First-principles data

[HSE06] Ge₈S₃Se₄Te (space group Cm), bromine substituting for selenium (site 2 of 4), sublattice concentration 1/12: computed widest gap near the Fermi level = 0.308 eV, computed gap between filled and empty levels = 0.000 eV
[r²SCAN] tetragonal YC2 (space group I4/mmm), S substituting for C, 3.12% S: density of states within about 0.4 eV of the Fermi level = 0.252 states/eV per atom
[r²SCAN] In₃ZrHf₂(010) surface (space group Cmmm), thickness t = 19.7 Å: surface energy = 1.4 J/m2
[HSE06+D3(BJ)] SnHf₂Se₆ (space group C2/m), neutral selenium vacancy (next to 3 Hf), 27-site supercell, all Δμ = 0 relative to the elemental phases (remark: doubtful: it includes the strain energy of another functional's geometry): formation energy = 3.3 eV
[HSEsol] Mg₂NF(110) surface (space group I4₁/amd), thickness t = 7.4 Å: computed smallest direct gap = 1.694 eV
[PET-MAD-S 1.6 (machine-learned potential)] GaBAsSb (space group Pmm2), neutral antimony-on-gallium antisite, 32-site supercell, all Δμ = 0 relative to the elemental phases: formation energy = 2.5 eV
[HSE12s] Sn₅Ge₃Si₄ (space group P3m1), neutral germanium-on-silicon antisite (site 1 of 4), 36 atoms/cell: computed gap between filled and empty levels = 0.000 eV
[PBEsol+DMFT] NaAg3TiTe4 (space group P-43m): largest lasting moment of a d shell in the paramagnet = 0.019 μB, largest instantaneous moment of a d shell = 1.549 μB
[rev-vdW-DF2] VTaCu₆Te₈ (space group P4̄m2) (remark: doubtful: it includes the strain energy of another functional's geometry): formation energy = -0.2 eV/atom
[GGA-PBEsol] Zr4VIrGa2 (space group I4/mmm): density of states within about 0.4 eV of the Fermi level = 0.838 states/eV per atom
[SCAN+rVV10] SnPb₂S₂Te(101̄0) surface (space group P3̄m1), thickness t = 11.1 Å (remark: doubtful: the cell's symmetry or starting geometry may have kept it from a lower structure): electron affinity = 4.0 eV
[r²SCAN] Ga₃AlAuCu₃Zr₄ (space group R3m): volume = 18 Å³/atom
[SOGGA11] IrCa₄O₆ (space group R3̄c): largest spin moment on one atom = 0.551 μB; vs measured: ordered moment 0.42 μB (for Ir, 4 K, neutron powder diffraction)
[SevenNet-l3i5 (machine-learned potential)] LaNb2O6 (space group C2/m): volume = 15 Å³/atom
[HSEsol] AlPtHf (space group P6̄2c): density of states within about 0.4 eV of the Fermi level = 0.282 states/eV per atom
[PBEsol+DMFT] 1T-VSe2 (space group P-3m1), P substituting for Se, 1 in 18: largest lasting moment of a d shell in the paramagnet = 0.677 μB, largest instantaneous moment of a d shell = 1.936 μB
[HSE12s] FeCaBa₂O₆ (space group Fm3̄m): computed band gap = 0.0 eV
[r²SCAN] PdBaGe₂ (space group R3̄m): lattice constant a = 4.312 Å, lattice constant c = 17.82 Å, density = 6.753 g/cm³, mean distance to the nearest neighbour = 2.783 Å, shortest distance between two atoms = 2.596 Å
[HISS] ZnPd₅P (space group P4/mmm), neutral phosphorus-on-zinc antisite, 28 atoms/cell: density of states within about 0.4 eV of the Fermi level = 0.236 states/eV per atom
[GGA-PBEsol] AgSc₅Se₈ (space group I4̄m2), lutetium substituting for scandium (4-fold site), sublattice concentration 1/10: lattice constant a = 7.898 Å, lattice constant c = 11.15 Å, mean distance from the doped site to its 4 nearest neighbours = 2.645 Å, change in volume per atom = 1.005 %
[HSE06] Ca2Au2PSb (space group P3m1), S substituting for Sb, 1 in 9: density of states within about 0.4 eV of the Fermi level = 0.217 states/eV per atom
[r²SCAN] AgY₅ (space group P4/mmm), tantalum substituting for yttrium (site 1 of 3), sublattice concentration 1/20: lattice constant a = 3.559 Å, lattice constant c = 13.89 Å, mean distance from the doped site to its 12 nearest neighbours = 3.431 Å, change in volume per atom = -3.300 %
[r²SCAN] Mn5Si3-type Y₅Si₃, tin substituting for silicon, sublattice concentration 1/12: lattice constant a = 8.497 Å, lattice constant c = 6.417 Å, mean distance from the doped site to its 11 nearest neighbours = 3.273 Å, change in volume per atom = 1.300 %
[r2SCAN+rVV10] Zn₂Ir₄TiHf (space group P4/mmm) (remark: doubtful: the average over energy may be far from the value at the Fermi level itself, and can even change the other way): density of states within about 0.4 eV of the Fermi level = 0.176 states/eV per atom